formula & symmetry & case & theory & remark & result & lab value \\
\hline
Ti3Ir & Fm-3m & - & HSE & not the ground state & theoretical energy band gap 0.00 eV & Ti3Ir (Pm-3n): band gap = 0 eV (a metal, no gap) \\
V4Mo3Fe & P4/mmm & - & r²SCAN & doubtful & formation energy per atom -0.11 eV per atom & - \\
orthorhombic AsGa$_4$PSb$_2$ & Amm2 & at p = 1 GPa & HSE & - & atomic volume 24.7 Å3/atom & - \\
CsNa2Sb & Fm-3m & - & GGA-PBEsol & - & harmonic average of the effective mass of holes over crystal directions 0.201 mₑ; G$_{Hill}$ 9.77 GPa; Young's modulus (Voigt–Reuss–Hill average) 25.07 GPa; elastic constant C$_{11}$ 38.82 GPa; elastic constant C$_{12}$ 9.44 GPa & - \\